Q: What does DFT (r2SCAN) give for Co2Ni3In (space group P-3m1)?
A: The volume is 12 Å3/atom.

Q: What does r2SCAN+U give for Al₂O₅Ti₃ (space group Pmma, #51)?
A: The volume is 11 Å3/atom.

Q: What does r2SCAN+U give for La₂MgNiO₅ (space group P-6m2, #187)?
A: The volume is 16 Å3/atom.

Task: estimate the DFT (r2SCAN) result for D019 Ni₃Sn.
Answer: volume 13 Å3/atom
As measured, Ni3Sn (P63/mmc) has a volume of 12.89 Å³/atom (diffraction).

Task: estimate the r2SCAN+U result for Ba₄Mo₂O₁₂Tc (space group R-3m, #166).
Answer: volume 14 Å3/atom

Task: estimate the DFT (r2SCAN) result for C₂Ta₂Zr (space group R-3m, #166) (no spin).
Answer: volume 14 Å3/atom

Task: estimate the r2SCAN+rVV10 result for As₄Br₂O₁₂Sr₃ (space group P-3, #147).
Answer: volume 16 Å3/atom

Task: estimate the DFT (r2SCAN) result for BeFeSi₂ (space group Fm-3m, #225).
Answer: volume 10 Å3/atom

Q: What does DFT (r2SCAN) give for Se₅Sr₃Zr (space group C2/m, #12)?
A: The volume is 32 Å3/atom.

Task: estimate the r2SCAN+rVV10 result for As₄Bi₃Sc (space group Pm, #6).
Answer: volume 25 Å3/atom

Task: estimate the DFT (r2SCAN) result for As₄Ba₃Fe₄P₂Zn₂ (space group I-4m2, #119).
Answer: volume 21 Å3/atom

Q: What does DFT (r2SCAN) give for Ba₃MoOSe₄ (space group P-1, #2)?
A: The volume is 30 Å3/atom.

Task: estimate the DFT (r2SCAN) result for CoPd₅Te (space group P4/mmm, #123).
Answer: volume 17 Å3/atom

Task: estimate the DFT (r2SCAN) result for O₅Zn₆ (space group P-1, #2).
Answer: volume 12 Å3/atom

Q: What does DFT (r2SCAN) give for Al₃C₃Mn₄Ta₂ (space group Cmcm, #63)?
A: The volume is 12 Å3/atom.

Q: What does DFT (r2SCAN) give for Fe₃LaO₆ (space group Iba2, #45)?
A: The volume is 12 Å3/atom.

Q: What does DFT (r2SCAN) give for CaO₁₂Pd₃Ti₄ (space group Im-3, #204)?
A: The volume is 11 Å3/atom.
Measurements on it find a volume of 10.54 Å³/atom (300 K, diffraction).

Task: estimate the DFT (r2SCAN) result for MgIn (space group I41/a).
Answer: volume 24 Å3/atom
In the lab, MgIn (P4/mmm) shows a volume of 23.03 Å³/atom (diffraction).

Q: What does DFT (r2SCAN) give for Cu₂HgO₃ (space group C2/c, #15)?
A: The volume is 12 Å3/atom.

Q: What does DFT (r2SCAN) give for AlMnMoTi (space group F-43m, #216)?
A: The volume is 15 Å3/atom.

Q: What does DFT (r2SCAN) give for Al₂N₄W (space group Fd-3m, #227)?
A: The volume is 10 Å3/atom.

Q: What does optB86b-vdW give for Sb₂Se₅Sn₂ (space group P-3m1, #164)?
A: The volume is 27 Å3/atom.

Q: What does DFT (r2SCAN) give for In₂N₃Sc₂ (space group P-3m1, #164) (no spin)?
A: The volume is 16 Å3/atom.

Task: estimate the DFT (r2SCAN) result for AlSi (space group I4/mmm, #139).
Answer: volume 16 Å3/atom

Q: What does r2SCAN+rVV10 give for H₄₈K₁₆LiMn₇V₈ (space group R3m, #160)?
A: The volume is 13 Å3/atom.

Task: estimate the r2SCAN+U result for CsF₂₂Fe₃Ti₃ (space group P1, #1).
Answer: volume 20 Å3/atom

Task: estimate the DFT (r2SCAN) result for La₂O₆PdSi (space group P-1, #2).
Answer: volume 15 Å3/atom

Task: estimate the DFT (r2SCAN) result for B₃Zr₇ (space group R-3m, #166).
Answer: volume 19 Å3/atom

Task: estimate the DFT (r2SCAN) result for MgMn3Ge2 (space group P4mm).
Answer: volume 17 Å3/atom

Task: estimate the DFT (r2SCAN) result for Pt₃Ta (space group Pm-3m, #221).
Answer: volume 16 Å3/atom
Experimentally, Pt3Ta (Pmmn) has a volume of 15.39 Å³/atom (diffraction).

Task: estimate the DFT (r2SCAN) result for YFeAl (space group Pnma).
Answer: volume 20 Å3/atom

Task: estimate the DFT (r2SCAN) result for HfIrSi (space group Pnma, #62).
Answer: volume 16 Å3/atom